crystal, space group, case, functional, result, measured
ordered ZnSnP₀.₅As₁.₅, "C2, monoclinic", "silver atom occupying a zinc lattice site, 1 of 12 replaced", r²SCAN, calculated max. energy gap near E_F 0.433 eV; calculated gap between the highest occupied and lowest unoccupied levels 0.000 eV, -
ordered Cd₀.₈Zn₀.₂Se₀.₂Te₀.₈, "Cm, monoclinic", "neutral tellurium vacancy (site 1 of 4), simulation box of 30 atoms", GW (G0W0 from r2SCAN), calculated max. energy gap near E_F 1.468 eV; calculated gap between the highest occupied and lowest unoccupied levels 1.468 eV, -
thortveitite-type Sc₂Ge₂O₇, "C2/m, monoclinic", -, r2SCAN+rVV10+SOC, calculated max. energy gap near E_F 5.105 eV; calculated gap between the highest occupied and lowest unoccupied levels 5.105 eV, -
beta-Sr₂SiO₄, "P2₁/c, monoclinic", "germanium atom occupying an oxygen lattice site (site 3 of 4), 1 of 16 replaced", HSE, calculated max. energy gap near E_F 2.221 eV; calculated gap between the highest occupied and lowest unoccupied levels 2.221 eV, -
ZnBi₂MnO₆, "R3, rhombohedral", "mercury atom occupying a zinc lattice site, 1 of 4 replaced", TPSSh, calculated max. energy gap near E_F 1.731 eV; calculated gap between the highest occupied and lowest unoccupied levels 1.731 eV; net spin magnetization integrated over the cell 12 μ_B; maximum spin magnetic moment on a single atom 2.772 μ_B, -
Sc₂Zn₂O₅, "R3m, rhombohedral", "neutral oxygen vacancy (site 5 of 5), simulation box of 36 atoms", RS-DDH, calculated max. energy gap near E_F 3.059 eV; calculated gap between the highest occupied and lowest unoccupied levels 3.059 eV, -
NiIn2GeO6, R3, "Al substituting for Ge, 1 in 4", HSE, calculated max. energy gap near E_F 2.669 eV; calculated gap between the highest occupied and lowest unoccupied levels 0.000 eV; net spin magnetization integrated over the cell 7 μ_B; maximum spin magnetic moment on a single atom 1.743 μ_B, -
Mg₃MoO₆, "R3, rhombohedral", "neutral magnesium antisite on the molybdenum site, simulation box of 70 atoms", HSE, calculated max. energy gap near E_F 2.207 eV; calculated gap between the highest occupied and lowest unoccupied levels 0.000 eV; net spin magnetization integrated over the cell 4 μ_B; maximum spin magnetic moment on a single atom 0.579 μ_B, -
hexagonal Rb₂GeF₆, "P6₃mc, hexagonal", -, LDA, calculated max. energy gap near E_F 6.041 eV; calculated gap between the highest occupied and lowest unoccupied levels 6.041 eV, -
Cd₃Se₂Te, "Fdd2, orthorhombic", "sulfur atom occupying a selenium lattice site (site 2 of 3), 1 of 8 replaced", r²SCAN, calculated max. energy gap near E_F 1.037 eV; calculated gap between the highest occupied and lowest unoccupied levels 1.037 eV, -
BiAlO₃, "P4mm, tetragonal", -, HSE, calculated max. energy gap near E_F 2.945 eV; calculated gap between the highest occupied and lowest unoccupied levels 2.945 eV, -
Ge3SSeTe, Cm, "neutral S-on-Se antisite, 24-atom cell", HSE06@PBE, calculated max. energy gap near E_F 0.609 eV; calculated gap between the highest occupied and lowest unoccupied levels 0.609 eV, -
ZnAs2, I4122, "neutral Zn vacancy, 24-atom cell", r2SCAN0, calculated max. energy gap near E_F 1.354 eV, "undoped ZnAs2 (P21/c): band gap = 0.98 eV (300 K, exciton line in transmission plus binding energy)"
MgCu₂SiSTe₃, "Cm, monoclinic", "antimony atom occupying a tellurium lattice site (site 1 of 2), 1 of 12 replaced", r2SCAN+D4, calculated max. energy gap near E_F 1.118 eV; calculated gap between the highest occupied and lowest unoccupied levels 0.000 eV, -
palmierite-type Ba₃Nb₂O₈, -, "strontium atom occupying a barium lattice site (4-fold site), 1 of 6 replaced", LDA, calculated max. energy gap near E_F 4.344 eV; calculated gap between the highest occupied and lowest unoccupied levels 4.344 eV, -
Pb8SSe3Te4, R-3m, -, BEEF-vdW, calculated max. energy gap near E_F 0.645 eV; calculated gap between the highest occupied and lowest unoccupied levels 0.645 eV, -